First-principles data

Q: What does LDA give for orthorhombic indium antimonide (Pmmn, #59)?
A: The unit-cell parameter a is 5.814 angstrom, the length of lattice vector b is 5.838 angstrom, the cell length c is 3.111 angstrom, the calculated density is 7.441 g cm⁻³, the average nearest-neighbor distance ⟨dNN⟩ is 3.002 angstrom and the minimum nearest-neighbour distance is 3.002 angstrom.
In the lab, InSb (zincblende, F-43m) shows a density of 5774 kg/m³ (300 K).

Task: estimate the r²SCAN result for trigonal Mo₂W₃C₂P₃ (P3m1, #156).
Answer: unit-cell parameter a 3.087 angstrom and cell length c 15.47 angstrom

Q: What does rev-vdW-DF2 give for Br substituting for Te (site 3 of 4) in hexagonal GeSb4Te7 (P-3m1) (1 in 21)?
A: The unit-cell parameter a is 4.340 angstrom, the cell length c is 23.20 angstrom, the average bond length at the dopant site (6 nearest neighbors) is 3.186 angstrom and the relative change in volume per atom is 0.192 %.

Task: estimate the PBE result for Mg3Cd (P63/mmc).
Answer: unit-cell parameter a 6.299 angstrom, cell length c 5.096 angstrom, calculated density 3.514 g cm⁻³, average nearest-neighbor distance ⟨dNN⟩ 3.124 angstrom and minimum nearest-neighbour distance 3.124 angstrom
As measured, it has a = 6.26, c = 5.07 Å (DO19).

Task: estimate the PBEsol result for orthorhombic NbVS₄ (Cmmm, #65).
Answer: unit-cell parameter a 8.217 angstrom, length of lattice vector b 8.277 angstrom, cell length c 3.215 angstrom, calculated density 4.132 g cm⁻³, average nearest-neighbor distance ⟨dNN⟩ 2.330 angstrom and mean bond length at the Nb site for 6-fold coordination 2.425 angstrom

Task: estimate the PBE result for trigonal diniobium carbide (P-3m1, #164).
Answer: unit-cell parameter a 3.131 angstrom, cell length c 4.981 angstrom, calculated density 7.766 g cm⁻³, average nearest-neighbor distance ⟨dNN⟩ 2.194 angstrom and minimum nearest-neighbour distance 2.194 angstrom
As measured, it has a = 3.128, c = 4.974 Å (Mo2C type, pseudohexagonal) and a density of 7.85 g/cm³ (Mo2C type, x-ray).

Q: What does PBE give for a Zn substitutional on Al (ZnAl) (site 4 of 4) in rhombohedral Al₄GaSb₅ (R3m, #160) (sublattice concentration 1/16)?
A: The unit-cell parameter a is 4.397 angstrom, the cell length c is 53.99 angstrom, the average bond length at the dopant site (4 nearest neighbors) is 2.660 angstrom and the relative change in volume per atom is -0.274 %.

Q: What does PBEsol give for Al substituting for C (next to 1 C) in Si3C5 (P-43m) (1 in 40)?
A: The unit-cell parameter a is 4.212 angstrom, the mean shortest interatomic distance from the doping site is 1.877 angstrom and the relative change in volume per atom is 2.397 %.

Q: What does PBEsol give for a F substitutional on O (FO) in CaCl2-type germania (-1% biaxial strain in the (100) plane, 1/16 doping)?
A: The unit-cell parameter a is 4.386 angstrom, the length of lattice vector b is 4.612 angstrom, the cell length c is 2.857 angstrom, the average bond length at the dopant site (3 nearest neighbors) is 2.059 angstrom and the relative change in volume per atom is 2.466 %.

Q: What does PBEsol give for AuCu3-type In₃Sc?
A: The unit-cell parameter a is 4.454 angstrom, the calculated density is 7.321 g cm⁻³, the average nearest-neighbor distance ⟨dNN⟩ is 3.149 angstrom and the minimum nearest-neighbour distance is 3.149 angstrom.
Measurements on it find a = 4.477 Å (Cu3Au type).

Task: estimate the PBE result for rhombohedral Ge₃C (R3m, #160).
Answer: unit-cell parameter a 3.664 angstrom, cell length c 18.45 angstrom, calculated density 5.339 g cm⁻³, average nearest-neighbor distance ⟨dNN⟩ 2.148 angstrom and minimum nearest-neighbour distance 2.015 angstrom

Task: estimate the r²SCAN result for a Ga substitutional on Si (GaSi) (site 1 of 2) in trigonal MoSiC₂ (P3m1, #156) (12.5% Ga substitution).
Answer: unit-cell parameter a 3.142 angstrom, cell length c 10.95 angstrom, average bond length at the dopant site (4 nearest neighbors) 2.011 angstrom and relative change in volume per atom 1.223 %

Task: estimate the PBEsol result for a Li substitutional on Ni (LiNi) (next to 4 Mn and 8 Ni) in tetragonal Ni₅PtFeMn (P4/mmm, #123) (20% Li substitution).
Answer: unit-cell parameter a 3.661 angstrom, cell length c 6.875 angstrom, average bond length at the dopant site (12 nearest neighbors) 2.515 angstrom and relative change in volume per atom 0.854 %

Q: What does PBE give for tetragonal titanium nickel tin (I-4m2, #119) (with +0.75% equibiaxial strain applied parallel to (001))?
A: The unit-cell parameter a is 4.238 angstrom and the cell length c is 5.921 angstrom.

Task: estimate the PBE result for tetragonal Hf₃Ge₂ (P4/mbm, #127).
Answer: unit-cell parameter a 7.177 angstrom and cell length c 3.702 angstrom
Measurements on it find a = 7.06, c = 3.72 Å (U3Si2 type).

Task: estimate the PBE result for boron subarsenide (B₆As).
Answer: unit-cell parameter a 6.158 angstrom and cell length c 11.92 angstrom
Measurements on it find a = 6.16, c = 11.93 Å (rhombohedral).

Q: What does PBE give for trigonal NiHf₆Sb₂ (P31m, #157)?
A: The unit-cell parameter a is 7.723 angstrom and the cell length c is 3.622 angstrom.

Task: estimate the r²SCAN result for tetragonal niobium monohydride (I4/mmm, #139).
Answer: unit-cell parameter a 3.213 angstrom and cell length c 3.898 angstrom

Q: What does PBEsol give for NaBaP (P-62m)?
A: The unit-cell parameter a is 7.853 angstrom, the cell length c is 4.630 angstrom, the calculated density is 3.854 g cm⁻³, the average nearest-neighbor distance ⟨dNN⟩ is 3.088 angstrom and the minimum nearest-neighbour distance is 2.997 angstrom.
In experiments on it, a = 7.94, c = 4.676 Å (diffraction).

Task: estimate the PBE result for monoclinic SnSi₂O₆ (C2, #5).
Answer: unit-cell parameter a 9.360 angstrom, length of lattice vector b 4.965 angstrom and cell length c 5.766 angstrom

Q: What does PBE+D3(BJ) give for Sn substituting for Ga (site 4 of 4) in Ga4Te2SeS (P3m1) (6.25% Sn)?
A: The unit-cell parameter a is 3.912 angstrom, the cell length c is 16.18 angstrom, the average bond length at the dopant site (4 nearest neighbors) is 2.763 angstrom and the relative change in volume per atom is 1.361 %.

Task: estimate the PBEsol result for AuInSn2 (P4/mmm).
Answer: unit-cell parameter a 3.398 angstrom, cell length c 8.135 angstrom, calculated density 9.708 g cm⁻³, average nearest-neighbor distance ⟨dNN⟩ 3.065 angstrom and minimum nearest-neighbour distance 2.974 angstrom

Task: estimate the r²SCAN result for a P substitutional on Sn (PSn) (site 2 of 6) in trigonal Sn₆C₅Ge (P3m1, #156) (sublattice concentration 1/18).
Answer: unit-cell parameter a 3.611 angstrom, cell length c 18.52 angstrom, mean shortest interatomic distance from the doping site 1.785 angstrom and relative change in volume per atom -1.991 %

Task: estimate the PBEsol result for CaPd2As2 (I4/mmm).
Answer: unit-cell parameter a 4.288 angstrom, cell length c 10.13 angstrom, calculated density 7.179 g cm⁻³, average nearest-neighbor distance ⟨dNN⟩ 2.639 angstrom and minimum nearest-neighbour distance 2.452 angstrom
In the lab, it shows a = 4.299, c = 10.102 Å.